Calculated properties

r2SCAN+rVV10 predicts that tetragonal LiCu$_{4}$Mg$_{10}$In$_{5}$Te$_{20}$ (I-4) has an E$_{f}$ of -0.70 eV/atom.
r2SCAN predicts that CsAg (P213) has an E$_{f}$ of 0.17 eV/atom.
r2SCAN predicts that tetragonal AgInSn$_{2}$Se$_{2}$S$_{4}$ (I4$_{1}$/amd) has an E$_{f}$ of -0.52 eV/atom.
r2SCAN+U gives cubic Ac$_{4}$FeAl$_{3}$O$_{12}$ (actinium iron aluminum oxide) (Im-3m) an E$_{f}$ of -3.47 eV/atom.
r2SCAN gives trigonal intermetallic NiCuAl$_{3}$ (P3m1) an E$_{f}$ of -0.46 eV/atom.
r2SCAN predicts that La4SnBiON (Pmn21) has an E$_{f}$ of -1.71 eV/atom.
r2SCAN gives orthorhombic CaPa$_{3}$N$_{4}$ (calcium protactinium nitride) (Cmmm) (non-spin-polarized) an E$_{f}$ of -1.66 eV/atom.
r2SCAN gives orthorhombic RbB$_{4}$CN$_{3}$ (Cmcm) an E$_{f}$ of -1.01 eV/atom.
r2SCAN gives tetragonal Y$_{3}$B$_{12}$Se$_{2}$ (I4/mmm) an E$_{f}$ of -0.64 eV/atom.
r2SCAN+rVV10 predicts that tetragonal CdIn$_{2}$ZrS$_{6}$ (cadmium indium zirconium sulfide) (I4$_{1}$/amd) has an E$_{f}$ of -1.05 eV/atom.
r2SCAN gives tetragonal Cr$_{5}$C$_{4}$ (chromium carbide) (I4/m) an E$_{f}$ of 0.03 eV/atom.
r2SCAN gives BaSc15C10 (Im-3m) an E$_{f}$ of -0.53 eV/atom.
r2SCAN gives monoclinic BaY$_{2}$Zr$_{6}$N$_{9}$ (barium yttrium zirconium nitride) (C2/m) an E$_{f}$ of -1.77 eV/atom.
r2SCAN gives trirutile magnesium antimonate an E$_{f}$ of -1.95 eV/atom. When it is measured, the formation enthalpy is -1743 kJ/mol (bystromite (tetragonal), powder, 298.15 K, high-temperature oxide melt solution calorimetry).
r2SCAN gives Ba3Ca2Ge3 (Cmcm) an E$_{f}$ of -0.62 eV/atom.
r2SCAN gives Li2Co12Ni7 (P-6) an E$_{f}$ of 0.06 eV/atom.